Simulation summary

r2SCAN meta-GGA gives T′-PdLa2O4 (remark: doubtful) an electronic density of states near the Fermi level (within about 0.2 eV) of 0.264 states/eV per atom.
HSE06@PBE predicts that SnGeSSe (Pmc21) (-2% biaxial strain in the (001) plane) has a theoretical minimum direct band gap of 1.307 eV.
PET-OMat-S (machine-learned potential) predicts that CuPt-ordered In0.5Ga0.5Sb (R3m, No. 160) ((0001) in-plane biaxial strain of +1.5%, no out-of-plane cell relaxation) (remark: without LO-TO splitting) has a top zone-centre optical mode of 186 cm⁻¹.
PW91 predicts that tetragonal AlYN2 (P4/mmm, No. 123) has a conduction-band effective mass of 0.10 m_e.
revPBE gives a two-dimensional crystal of molybdenum ditelluride a conduction band minimum below the vacuum level of 3.82 eV.
DFT (PBEsol) predicts that cubic CdLiP (F-43m, No. 216) (lattice parameters set to LiZnP values) has a conduction-band effective mass of 0.33 m_e.
DFT (PBEsol) gives hexagonal TiTaC2 (P63mc, No. 186) (under 5 GPa) a mean atomic volume of 12.1 A^3/atom.
PET-OMAD-S (machine-learned potential) predicts that monoclinic Cd3Pd3P2 (Pm, No. 6) has a shear modulus (VRH average) of 23.37 GPa and a Hill-averaged Young's modulus of 65.18 GPa.
DFT (PBE) predicts that double perovskite ReCoBa2O6 has a highest spin moment of any atom of 2.336 μB.
DFT (PBEsol) predicts that orthorhombic NbCoO4 (Cmmm, No. 65) has an electronic density of states near the Fermi level (within about 0.2 eV) of 0.373 states/eV per atom.
DFT (PBEsol) predicts that cubic BiPtRhNa (F-43m, No. 216) has an electronic density of states near the Fermi level (within about 0.2 eV) of 0.890 states/eV per atom and a Fermi velocity averaged over the Fermi surface of 2.635 10⁵ m/s.
PET-OMat-S (machine-learned potential) predicts that rhombohedral CoPdSe2 (R-3m, No. 166) has a c44 of 26.80 GPa, a Poisson's ratio (Hill) of 0.359, a polycrystalline P-wave velocity of 4.081 km/s, a S-wave velocity of the polycrystalline material of 1.914 km/s and a Debye temperature from elastic constants of 242.2 K.
DFT (PBEsol) predicts that tetragonal Zn2Co3Fe3C2 (P4mm, No. 99) ((001) in-plane biaxial strain of +2%, no out-of-plane cell relaxation) has a mean nearest-neighbor separation of 2.020 angstrom, a shortest C–neighbor distance in the first coordination shell of 1.843 angstrom and a longest center-to-vertex distance in the C coordination polyhedron of 1.890 angstrom.
r2SCAN meta-GGA gives trigonal Sn2MgSr2BaO8 (P-3m1, No. 164) a conduction-band effective mass of 0.40 m_e.
rSCAN predicts that CoCu (R-3m) has an electronic density of states near the Fermi level (within about 0.2 eV) of 0.533 states/eV per atom, a Fermi velocity averaged over the Fermi surface of 5.276 10⁵ m/s, an electron spin polarization in an energy window around E_F of -48.70 % and a highest spin moment of any atom of 1.889 μB.
HSEsol gives trigonal AlGa2P3 (P3m1, No. 156) a theoretical minimum direct band gap of 2.621 eV.
DFT-LDA gives rhombohedral graphite (carbon) (initial space group C2/m) an energy relative to the R-3m (form 1) phase of -4.36 meV per atom, a shear modulus (VRH average) of 121.4 GPa, a Hill-averaged Young's modulus of 292.1 GPa, a c11 of 1109 GPa, a c12 of 199.4 GPa and a c13 of -4.40 GPa. In experiments on C (diamond, Fd-3m), the shear modulus is 533.4 GPa (isotropic average) and the Young's modulus is 1000 GPa.
PET-OMAD-S (machine-learned potential) predicts that monoclinic Sn3Si2GeO12 (P2, No. 3) (under 2.5 GPa) has a lowest optical phonon frequency at Γ (imaginary shown as negative) of 54.62 cm⁻¹.
r2SCAN meta-GGA gives BaSrMgReO6 (F-43m) a total magnetic moment per atom of 0.10 Bohr magnetons per atom.
SevenNet-l3i5 (machine-learned potential) gives trigonal Al2NiTi (P3m1, No. 156) a shear modulus (VRH average) of 22.80 GPa, a Hill-averaged Young's modulus of 64.14 GPa, a c11 of 116.1 GPa, a c12 of 98.04 GPa, a c13 of 111.8 GPa and a c33 of 222.4 GPa.
PET-MAD-S 1.6 (machine-learned potential) gives hexagonal zinc(II) sulfide (P63mc, No. 186) (uniaxial [0001] strain of +1.5%) a mean atomic volume of 19.7 A^3/atom. Experimentally, unstrained ZnS (16-layer polytype, P63mc) has a volume of 19.78 Å³/atom (diffraction).
DFT (PBEsol) predicts that orthorhombic Ti2ZrPb3O9 (Pmm2, No. 25) ((100) in-plane biaxial strain of +2%, no out-of-plane cell relaxation) (remark: doubtful) has a conduction-band effective mass of 1.17 m_e.
r2SCAN meta-GGA gives Ru2GeSi (P4/mmm) an electronic density of states near the Fermi level (within about 0.2 eV) of 0.152 states/eV per atom.
rev-vdW-DF2 gives trigonal CuGeSb2Te5 (P3m1, No. 156) (uniaxial [1-100] strain of -0.5%) a theoretical E_g of 0.00 eV.
DFT-LDA gives tetragonal PtNa2H4 (I4/mmm, No. 139) a conduction-band effective mass of 0.51 m_e.
DFT (PBEsol) gives tetragonal VCuKN2 (P-4m2, No. 115) (biaxial ε_∥ = -0.5%, (001) plane) a mean atomic volume of 14.9 A^3/atom.
PBEsol+D3(BJ) gives rhombohedral In2CO (R-3m, No. 166) (remark: doubtful) an electronic density of states near the Fermi level (within about 0.4 eV) of 0.180 states/eV per atom.
DFT (PBEsol) predicts that orthorhombic ordered Hf0.75Ti0.25C (Cmmm, No. 65) has a cell parameter a of 6.417 angstrom, a lattice parameter b of 9.073 angstrom, a lattice parameter c of 3.214 angstrom, a density ρ of 11.21 g cm⁻³ and a mean nearest-neighbor separation of 2.251 angstrom.
DFT (PBEsol) predicts that monoclinic Hf2ScLaO7 (C2, No. 5) (uniaxial [010] strain of -0.8%) has a conduction-band effective mass of 0.51 m_e.
DFT (PBEsol) predicts that a sheet of Sb2OS2 (+2.4% uniaxial strain in its plane, at right angles to a shortest lattice vector) has a conduction band minimum below the vacuum level of 3.46 eV.
DFT (PBE) gives CsCl-type ZnMn a mean atomic volume of 13.8 A^3/atom. In experiments on it, the volume is 14.47 Å³/atom (diffraction).
PET-OMat-S (machine-learned potential) gives orthorhombic NiZn2H4 (Cmmm, No. 65) a lowest optical phonon frequency at Γ (imaginary shown as negative) of -623.8 cm⁻¹.